Simulation summary

1. Cs2AgF4 (Cmce): GGA-PBE mean atomic volume 23 Å³/atom; vs measured: Cs2AgF4 (I4/mmm): volume = 21.27 Å³/atom (diffraction)
2. defect chalcopyrite zinc thiogallate (I-4): GGA-PBEsol mean atomic volume 20 Å³/atom
3. hexagonal close-packed terbium: BLYP mean atomic volume 33 Å³/atom; vs measured: volume = 31.97 Å³/atom (diffraction)
4. CaNb2O6 (Pbcn): rev-vdW-DF2 mean atomic volume 13 Å³/atom; vs measured: volume = 12.41 Å³/atom (diffraction)
5. B33 ZrPt: RPBE mean atomic volume 20 Å³/atom; vs measured: ZrPt (Pm-3m): volume = 18.13 Å³/atom (diffraction)
6. YAuGe (P63mc): SCAN mean atomic volume 20 Å³/atom; vs measured: volume = 20.52 Å³/atom (diffraction)
7. Cu2ZnSnS4 (I-4): r2SCAN+D3 mean atomic volume 19 Å³/atom; vs measured: volume = 20.02 Å³/atom (293 K, diffraction)
8. Mn3Sn (P63/mmc): vdW-DF3-opt2 mean atomic volume 14 Å³/atom; vs measured: volume = 15.77 Å³/atom (diffraction)
9. KEuGeS4 (P21): vdW-DF-cx mean atomic volume 25 Å³/atom; vs measured: volume = 25.33 Å³/atom (167 K, diffraction)
10. cubic lithium iodide: r2SCAN0 mean atomic volume 27 Å³/atom; vs measured: volume = 27.00 Å³/atom (diffraction)
11. spinel cadmium indium sulfide: B3LYP mean atomic volume 24 Å³/atom; vs measured: volume = 22.48 Å³/atom (diffraction)
12. Fe2MnGa (Fm-3m): OFR2 mean atomic volume 11 Å³/atom
13. SrMgF4 (strontium magnesium fluoride) (P21): GGA-PBE mean atomic volume 14 Å³/atom; vs measured: volume = 13.31 Å³/atom (298 K, diffraction)
14. orthorhombic α-copper(I) thiocyanate: r²SCAN mean atomic volume 16 Å³/atom; vs measured: volume = 16.53 Å³/atom (diffraction)
15. LiBH4 (Pnma): HSE06+D3 mean atomic volume 8 Å³/atom
16. YAg (Pm-3m): PBE+D3 mean atomic volume 23 Å³/atom; vs measured: volume = 23.52 Å³/atom (diffraction)
17. CuMnO2 (C2/m): revPBE+D3 mean atomic volume 11 Å³/atom; vs measured: volume = 11.38 Å³/atom (diffraction)
18. TaFe2 (P63/mmc): PET-OMATPES (a learned potential that was trained on r2SCAN), at its own relaxed structure and not DFT's mean atomic volume 13 Å³/atom
19. A15 V3Sn: HSE06+D3 mean atomic volume 15 Å³/atom; vs measured: volume = 15.35 Å³/atom (diffraction)
20. CsCdInTe3 (C2/c): MS2 mean atomic volume 41 Å³/atom; vs measured: volume = 39.58 Å³/atom (293 K, diffraction)
21. Sn2P2Se6 (tin selenohypodiphosphate) (P21/c): revPBE (remark: it relaxed far from the starting structure) mean atomic volume 30 Å³/atom; vs measured: volume = 25.23 Å³/atom (diffraction)
22. hP12-tungsten diboride (P63/mmc): B3LYP mean atomic volume 9 Å³/atom; vs measured: volume = 8.91 Å³/atom (diffraction)
23. CsGeB3O7 (Pna21): GGA-PBE mean atomic volume 15 Å³/atom; vs measured: volume = 13.69 Å³/atom (293 K, diffraction)
24. KInS2 (C2/c): r²SCAN mean atomic volume 28 Å³/atom; vs measured: volume = 27.91 Å³/atom (diffraction)